crystal, space group, system, experiment, method, remark, result
Ca6In3NiPd2, Cmmm, -, -, DFT-r2SCAN, -, density of states within about 0.4 eV of the Fermi level 0.528 states/eV per atom; highest zone-centre vibration of the computed cell 210.2 cm⁻¹; energy of mixing from Ca2PdIn and Ca2NiIn in the P4/mmm structure 2.592 meV/atom
IrN2, P21/c, -, -, DFT-r2SCAN, -, volume 9.2 Å³/atom
WMnMoAl, F-43m, -, -, PBEsol+DMFT, -, calculated band gap 0.00 eV
wurtzite ZnTe, P63mc, +1.12% shear strain between [1-100] and [11-20], -, DFT-r2SCAN, -, energy relative to the unstrained cell 0.272 meV/atom; shear stress 0.276 GPa
CdSSeSn, R-3m, -, -, SOGGA, doubtful: it includes the strain energy of another functional's geometry, energy of formation -0.45 eV/atom
F6InSc, Fm-3m, -, -, G0W0+BSE, -, binding energy of the lowest direct exciton 2.186 eV; energy of the lowest bright exciton 8.817 eV; refractive index at 589 nm with excitons 1.438
Sn3SSe5, P3m1, at 2 GPa, "Sn3SSe5 (alloy, P-3m1) at ambient pressure: optical gap 1.41 eV (300 K, piezoreflectance)", HSE06+D3(BJ), -, calculated band gap 1.22 eV
δ′-NTi2, I41/amd, -, -, TM, -, density of states within about 0.2 eV of the Fermi level 0.447 states/eV per atom
BiNbTiV, I4/mmm, -1% (100) biaxial strain, -, MGGAC, -, density of states within about 0.2 eV of the Fermi level 0.706 states/eV per atom
Al3Ge3Nb2Ni4, I4/mmm, under 20 GPa pressure, -, MS-B86bl, -, volume 12.2 Å³/atom
Hf3ZrS8, P2/m, -, -, DFT-PBEsol, -, calculated smallest direct gap 0.274 eV
C40 Si2Ta, -, under 10 GPa pressure, -, DFT-HSE06, -, lowest optical phonon at the zone centre (negative if imaginary) 115.9 cm⁻¹
Bi2Cs2K2Zn, R-3m, -, -, DFT-HSE06, -, calculated band gap 0.94 eV
Cr4HfZr, F-43m, -, -, DFT-HSE06, -, density of states within about 0.4 eV of the Fermi level 0.499 states/eV per atom
Mg2Pb3Se3Te3Zn, P31m, -, -, DFT-HSE06, -, calculated smallest direct gap 1.546 eV
In2PAs, I-42d, -, -, PET-OMAD-S (machine-learned potential), without LO-TO splitting, top optical phonon 318 cm-1
AuPt3, P4/mmm, -, -, DFT-PBEsol, -, resistivity from phonons at 300 K (in the basal plane) 11.12 μΩ cm; resistivity from phonons at 300 K (along c) 12.77 μΩ cm; electron-phonon coupling constant λ 0.431; electrons' mean free path at 300 K 6.678 nm
La2Y2O4TeSe, Amm2, -, -, GAM, -, mean electronic relative permittivity 6.998; long-wavelength refractive index (mean over directions) 2.645
Mn2N, P63/mmc, under 6 GPa pressure, -, DFT-HSE06, without LO-TO splitting, top optical phonon 644 cm-1
CHfNbSn, P63mc, -, -, DFT-r2SCAN, -, resistivity from phonons at 300 K (in the basal plane) 23.95 μΩ cm; resistivity from phonons at 300 K (along c) 73.97 μΩ cm; electron-phonon coupling constant λ 0.673; electrons' mean free path at 300 K 4.969 nm
Zn3TeN4, I-42m, -, -, DFT (LDA), -, hole mass (harmonic mean over directions) 0.212 m_e
Ba2O6TaTl, Fm-3m, -, -, DFT-r2SCAN, -, energy of formation -2.67 eV/atom
AlAs2Ga5N4, P3m1, -, -, PET-OMat-S (machine-learned potential), -, volume 14.9 Å³/atom
AlH4Na, Cmcm, fixed NaGaH4 cell, -, DFT-r2SCAN, -, lowest optical phonon at the zone centre (negative if imaginary) 49.74 cm⁻¹; mean electronic relative permittivity 2.692; long-wavelength refractive index (mean over directions) 1.641